Simulation summary

At the HSEsol level, W3Mo5 (space group C2) (on the lattice of Ta3Mo5) shows an average DOS within approximately ±0.2 eV of the Fermi level of 0.435 states/eV per atom. At the hybrid DFT (HSE06) level, MoIr (space group P4/mmm) shows an average DOS within approximately ±0.2 eV of the Fermi level of 0.360 states/eV per atom and an average Fermi velocity of 9.687 10⁵ m/s. At the DFT (r2SCAN) level, tetragonal SrAgBi (space group I4₁md, No. 109) shows an average DOS within approximately ±0.2 eV of the Fermi level of 0.181 states/eV per atom. At the DFT (PBEsol) level, Zr2Al (space group I4/mcm) (on the lattice of Zr2Si) (remark: without LO-TO splitting) shows a highest-frequency Γ mode without LO–TO splitting of 411 cm⁻¹. At the PET-OMat-S (machine-learned potential) level, CdCrF6 (space group R-3) (on the lattice of ZnCrF6) shows a lowest optical phonon frequency at Γ (imaginary shown as negative) of 121.3 cm⁻¹. According to AM05, trigonal LiAgCu (space group P3m1, No. 156) has an average DOS within approximately ±0.2 eV of the Fermi level of 0.293 states/eV per atom and an average Fermi velocity of 10.19 10⁵ m/s. According to LDA+U, monoclinic CuF₃ (space group C2/m, No. 12) (-1.6% biaxial strain parallel to (001)) has a magnetic moment of 0.50 Bohr magnetons per atom. At the r2SCAN+D3(BJ) level, monoclinic SrCaBi₄O₈ (space group Cm, No. 8) (+2.4% biaxial strain parallel to (100)) shows a calculated lowest direct bandgap of 3.172 eV. At the HSE12s level, tetragonal CdAg (space group I4₁/amd, No. 141) shows a volume per atom of 19.3 Å^3/atom. Experimentally, CdAg (Pm-3m) has a volume of 18.46 Å³/atom (diffraction). According to rev-vdW-DF2, MgCu2S2 (space group P-3m1) has a volume per atom of 15.7 Å^3/atom. According to DD-RSH-CAM+SOC, orthorhombic SnSi₃O₈ (space group Immm, No. 71) (with the lattice vectors of SnGe₃O₈) has a calculated lowest direct bandgap of 5.536 eV. At the DFT (r2SCAN) level, orthorhombic Y₂AlSi₂ (space group Immm, No. 71) shows a volume per atom of 20.4 Å^3/atom. When it is measured, the volume is 20.17 Å³/atom (diffraction).